compound; space group; system; functional; remark; net spin moment [μB per atom]; measured
FeIrMn2; Fm-3m; under uniaxial strain of -1% in the [001] direction; DFT (PBEsol); -; 1.8; -
Cr2V2O7; Ima2; -; r2SCAN meta-GGA; -; 0.7; -
Cs2AuCoF6; Fm-3m; fixed Cs2AgCoF6 cell; DFT (PBEsol); -; 0.3; -
Bi2RuFeO6; R3; (0001) biaxial strain, ε = -3.6%; DFT (PBEsol); -; 0.4; -
CaCo2O4; P-1; fixed CaMn2O4 cell; DFT (PBE); -; 0.0; -
Fe7Co5Ni2; P2/m; -; r2SCAN meta-GGA; -; 2.2; -
RhCo11; Pmm2; at p = 5 GPa; DFT (PBEsol); -; 1.5; -
La4Al3FeO12; Im-3m; -; r2SCAN meta-GGA; -; 0.1; -
manganese(II) aluminate spinel; -; (001) biaxial strain, ε = -0.8%; r2SCAN meta-GGA; -; 0.0; -
VCo2NiSi2; Pmc21; +2.4% biaxial strain in the (001) plane; r2SCAN meta-GGA; -; 0.5; -
InCr3O4Cl4; -; sheet; HSE06 hybrid DFT; -; 0.8; -
Ba2RuNbO6; P4/mmm; -; r2SCAN meta-GGA; -; 0.1; -
PtMnSb; I-4m2; -; AM05; not the ground state; 0.0; PtMnSb (F-43m): saturation moment per atom 1.36 μB (polycrystal, 100 K, magnetometry)
Fe13Sn3; Pm-3m; -; DFT (PBEsol); -; 1.8; -
GdPt3; Pm-3m; fixed GdIr3 cell; PBEsol+U; -; 1.8; -
iron(III) titanate; Cmc21; under uniaxial strain of +3% in the [100] direction; revPBE; -; 0.0; -
FeCoPtRh; Pmmm; fixed FeCoPtNi cell; BLYP; -; 1.1; -
BeCe2As2Te; P-6m2; at p = 6 GPa; DFT (PBEsol); -; 0.3; -
MnCoP; P-62m; -; WC; -; 1.0; MnCoP (Pnma): saturation moment per atom 1.01 μB (powder, magnetization)
Ta4MoWCo2; P4/mmm; under biaxial strain of +2.25% in the (110) plane, other dimensions fixed; DFT (PBE); -; 0.3; -
Mn2SSe; P4mm; (001) biaxial strain, ε = +1.5%; r2SCAN meta-GGA; -; 0.0; -
manganous bromide; C2/m; sheared by +3% between the [010] and [001] axes; rev-vdW-DF2; -; 0.0; -
Sr3CdFe2O6; C2/m; under biaxial strain of +1.6% in the (100) plane, other dimensions fixed; PW91; -; 0.6; -
WCo3PtNi3; P-4m2; -; r2SCAN meta-GGA; -; 0.5; -